| compound | symmetry | system | method | remark | result | measured |
|---|---|---|---|---|---|---|
| Co3PdSi4 | R3 | - | MACE-MPA-0 (machine-learned potential) | - | shear modulus (Hill average) 90.13 GPa; Young's modulus (Hill average) 238.3 GPa; elastic constant C11 346.9 GPa; elastic constant C12 160.6 GPa; elastic constant C13 156.7 GPa; elastic constant C33 369.6 GPa | - |
| tetragonal PbTiO3 | - | uniaxial [100] strain of +1.2% | DFT (PBEsol) | - | volume 12.6 Å³/atom | unstrained PbTiO3 (P4mm): volume 12.68 Å³/atom (298 K, diffraction) |
| InGa2Sb3 | I-4m2 | - | DFT (PBEsol) | without LO-TO splitting | highest zone-center phonon frequency 208 cm-1 | - |
| BaAl2ZrO6 | R32 | - | SevenNet-l3i5 (machine-learned potential) | without LO-TO splitting | highest zone-center phonon frequency 719 cm-1 | - |
| LuGaAl2O6 | R3 | +2.4% (10-10) biaxial strain, out-of-plane dimension fixed | HSE06@PBE | - | computed smallest direct gap 5.113 eV | - |
| NiWO4 | P2/c | - | B3LYP | not the ground state | computed band gap 3.46 eV | optical gap 3.0 eV (from a Tauc plot that assumes an indirect gap, at room temperature, by optical absorption, on a platelet of compacted powder) |
| TaRe3S4Te4 | R3m | - | r²SCAN+SOC | - | density of states within about 0.4 eV of the Fermi level 0.380 states/eV per atom | - |
| La2O2Se | P-3m1 | biaxial ε∥ = +0.5%, (10-10) plane | DFT (PBEsol) | - | hole mass (harmonic mean over directions) 0.947 m_e; energy relative to the unstrained cell 0.461 meV/atom; mean in-plane stress, positive in tension 0.828 GPa | - |
| NdS | Fm-3m | -1% biaxial strain in the (001) plane | PET-OMat-S (machine-learned potential) | - | volume 23.4 Å³/atom | unstrained NdS (Fm-3m): volume 22.92 Å³/atom (diffraction) |
| SnC | P63mc | - | DFT (PBEsol) | without LO-TO splitting | highest zone-center phonon frequency 646 cm-1 | - |
| cubic CaZrO3 | - | in the unit cell of SrZrO3 | revPBE | doubtful | hole mass (harmonic mean over directions) 1.365 m_e | - |
| ZnPdAl2 | Fm-3m | - | PET-OMAD-S (machine-learned potential) | doubtful: the cell is unstable against strain in DFT | elastic constant C11 71.14 GPa; elastic constant C12 131.2 GPa; elastic constant C44 30.52 GPa | - |
| LiFeS2 | P-3m1 | - | DFT-LDA | - | density of states within about 0.2 eV of the Fermi level 0.869 states/eV per atom; mean Fermi velocity 1.368 10⁵ m/s; spin polarisation near the Fermi level -83.96 %; largest spin moment on one atom 0.854 μB | - |
| HfSSe | - | sheet | r2SCAN meta-GGA | doubtful | ionization energy 6.15 eV | - |
| Ge2As2Te5 | P-3m1 | uniaxial [11-20] strain of +1.5%, laterally clamped | DFT-LDA | - | computed band gap 0.15 eV | - |
| MoCoSi | F-43m | - | SevenNet-0 (machine-learned potential) | without LO-TO splitting | highest zone-center phonon frequency 292 cm-1 | - |
| NaLaZr2O6 | Imm2 | - | revTPSS | doubtful: it includes the strain energy of another functional's geometry | formation energy -3.20 eV/atom | - |
| V2Re3CoGa2 | R3m | - | MACE-MPA-0 (machine-learned potential) | - | shear modulus (Hill average) 94.43 GPa; Young's modulus (Hill average) 253.0 GPa; elastic constant C11 404.0 GPa; elastic constant C12 202.6 GPa; elastic constant C13 182.8 GPa; elastic constant C33 424.1 GPa | - |
| LiCr2IO6 | P-31m | - | PBE+U | - | formation energy -1.64 eV/atom | - |
| ordered In0.2Ga0.8As | Imm2 | - | DFT-LDA | - | volume 23.2 Å³/atom | - |
| SnBi2Se4 | Cmme | - | PET-MAD-S 1.6 (machine-learned potential) | - | volume 29.3 Å³/atom | - |
| Ba2SnTiO6 | P4mm | under +3% shear between [001] and [100] | DFT-LDA | - | computed smallest direct gap 2.958 eV | - |
| AlBNP | P-6m2 | - | HSE06@PBE | - | computed band gap 0.45 eV | - |
| hexagonal La2O3 | - | - | DFT (PBE) | - | shear modulus (Hill average) 36.78 GPa; Young's modulus (Hill average) 99.66 GPa; elastic constant C11 197.4 GPa; elastic constant C12 118.5 GPa; elastic constant C13 78.03 GPa | - |
| Ga4PNSb2 | I-4 | - | PET-OMat-S (machine-learned potential) | - | elastic constant C44 60.39 GPa; Poisson's ratio (Hill average) 0.230; longitudinal speed of sound in a polycrystal 4.910 km/s; transverse speed of sound in a polycrystal 2.907 km/s; elastic Debye temperature 343.7 K | - |
| B2 PdCu | Pm-3m | - | LDA (VWN) | - | mean Fermi velocity 3.674 10⁵ m/s | - |
| BAlN2 | P-4m2 | - | DFT (PBE) | - | computed band gap 3.06 eV | - |
| HfGe2SiO8 | Cmm2 | - | DFT-LDA | - | bulk modulus 257 GPa | - |
| ordered Ta0.5Nb0.5Al3 | C2/m | uniaxial [001] strain of +1.6% | DFT (PBEsol) | - | volume 15.8 Å³/atom | - |
| Zn2AsI | R3m | biaxial ε∥ = +1%, (0001) plane | DFT (PBEsol) | - | volume 27.1 Å³/atom | - |
| Cd2ZnS2Se | P3m1 | +2.25% (0001) biaxial strain, out-of-plane dimension fixed | HSE06@PBE | - | computed band gap 1.57 eV | - |
| Cu2CdSnTe4 | I-42m | - | HSE06 hybrid DFT | - | computed band gap 0.61 eV | - |